Calculated properties

Na$_{2}$GeN$_{2}$ in I4/mmm, (100) plane strained biaxially by -1.5% / HSEsol / lowest zone-center optical phonon frequency (negative if imaginary): 80.60 1/cm
CSi$_{7}$ in I$\bar{4}$2m / LDA+SOC / calculated smallest direct gap: 0.283 eV
Ge$_{2}$SiC in P$\bar{4}$m2, ε = +2.25% along [110], all other strain components zero / GFN1-xTB (tight binding) / density of states N(E) averaged over approximately E$_{F}$ ± 0.2 eV: 0.090 states/eV per atom / strain energy: 3.950 meV/atom / uniaxial normal stress (compression negative): 3.145 GPa
Al$_{4}$NPAs$_{2}$ in P$\bar{4}$2m, (001) plane strained biaxially by -2% / PBEsol / volume: 18.0 Å3/atom
Ag$_{2}$HgGeS$_{2}$Te$_{2}$ in Fmm2 / PBEsol+D3(BJ) (remark: doubtful: it includes the strain energy of another functional's geometry) / E$_{f}$: -0.07 eV per atom
indium arsenate in I4$_{1}$/amd / HSE06+BSE / 589 nm refractive index with excitonic contributions included: 1.973
HfZrN2O in I4mm, at 9 GPa / MS0 / volume: 16.5 Å3/atom
CdSnZn$_{2}$Te$_{4}$ in I$\bar{4}$, +1.5% axial strain in the [001] direction / PBEsol / strain energy: 0.395 meV/atom / uniaxial normal stress (compression negative): 0.260 GPa
K$_{2}$HfF$_{4}$Br$_{2}$ in C2/m / PBEsol / E$_{f}$: -2.86 eV per atom
InPS in P2$_{1}$/m / PET-OMat-S (machine-learned potential) / E$_{f}$: -0.26 eV per atom
WIr$_{2}$Si$_{2}$ in P$\bar{3}$m1 / LDA / density of states N(E) averaged over approximately E$_{F}$ ± 0.2 eV: 0.717 states/eV per atom
Ni5SiAs in P4/mmm, on the lattice of Ni5GaAs / LDA / density of states N(E) averaged over approximately E$_{F}$ ± 0.2 eV: 0.608 states/eV per atom
AgInSTe in I2$_{1}$2$_{1}$2$_{1}$ / AM05 (remark: doubtful: it includes the strain energy of another functional's geometry) / E$_{f}$: -0.28 eV per atom
zircon lutetium orthovanadate, at a pressure of 6 GPa / r2SCAN (remark: without LO-TO splitting) / highest optical phonon frequency at Γ: 955 1/cm [experimental value: LuVO4 (I41/amd) at ambient pressure: highest zone-centre phonon 901 cm⁻¹ (Raman)]
CdGa$_{4}$Sb$_{4}$Se in R3m / HSE06 / calculated smallest direct gap: 0.715 eV / hole effective mass m$_{h}$* harmonically averaged over directions: 0.101 m_e
CaCdF$_{4}$ in Pmmn, m/n superlattice, m = 2, n = 2 / HSE06 / calculated VBM–CBM gap: 6.49 eV
VAl in Cmcm / LDA (remark: doubtful: it includes the strain energy of another functional's geometry) / relative energy vs. the Cmmm polymorph: 99.60 meV/atom
HfZrPtTe6 in Cm / HSE06 / calculated VBM–CBM gap: 0.40 eV
W3Fe in Fm-3m / HSE06 (remark: not the ground state) / net magnetization: 0.58 μB per atom
BaCaZnCd in F-43m / PBEsol / lowest zone-center optical phonon frequency (negative if imaginary): 59.15 1/cm / electron mean free path at 300 K: 4.103 nm
Ta$_{3}$Sb$_{2}$ in R$\bar{3}$m, lattice parameters set to Sc$_{3}$Sb$_{2}$ values / HSE06 / calculated VBM–CBM gap: 0.00 eV
ZrPd$_{2}$Mg in P6$_{3}$/mmc / PBEsol / density of states N(E) averaged over approximately E$_{F}$ ± 0.2 eV: 0.641 states/eV per atom / shear modulus (VRH average): 41.98 GPa / isotropic Young's modulus in the Voigt–Reuss–Hill (VRH) scheme: 113.9 GPa / second-order elastic constant C$_{11}$: 187.6 GPa / second-order elastic constant C$_{12}$: 98.92 GPa / second-order elastic constant C$_{13}$: 98.20 GPa
AgSrCO3F in P-6m2, No. 187 / PBEsol (remark: without LO-TO splitting) / highest optical phonon frequency at Γ: 1375 1/cm
ZnTiIrGa in F$\bar{4}$3m / r2SCAN / volume: 14.4 Å3/atom
Ni2AuSn2 in P3m1, at 12 GPa / HSE06 / lowest zone-center optical phonon frequency (negative if imaginary): 89.67 1/cm
Ti3S2O4 in C2/m / LDA (remark: doubtful: it includes the strain energy of another functional's geometry) / ΔH$_{mix}$ relative to TiS$_{2}$ (P$\bar{3}$m1) and TiO$_{2}$ (P$\bar{3}$m1): 16.42 meV/atom
Rh$_{2}$CuGa in Fm$\bar{3}$m / LDA / density of states N(E) averaged over approximately E$_{F}$ ± 0.2 eV: 0.966 states/eV per atom / average Fermi velocity: 3.536 10⁵ m/s
Mg$_{3}$Cd$_{3}$Se$_{2}$Te$_{4}$ in P3m1, under biaxial strain of +1% in the (0001) plane, other dimensions fixed / GW (G0W0 from r2SCAN) / calculated VBM–CBM gap: 2.04 eV
Nb5Ru in P4/mmm / r2SCAN / lattice parameter a: 3.239 Å / unit-cell edge length c: 9.834 Å / density ρ: 9.101 g/cm³ / avg. NN distance r$_{NN}$: 2.804 Å / distance from niobium to the closest atom in its first coordination shell: 2.776 Å / longest center-to-vertex distance in the Nb coordination polyhedron: 3.348 Å
ordered Y$_{2}$Si$_{0.5}$Ge$_{0.5}$S in I$\bar{4}$m2 / HSE06 / E$_{f}$: -1.65 eV per atom
HfSnO$_{4}$ in I$\bar{4}$m2 / DD-PBE0 / calculated VBM–CBM gap: 5.73 eV
BaSrSbCl in R3m / PBEsol / electron band mass: 0.40 m_e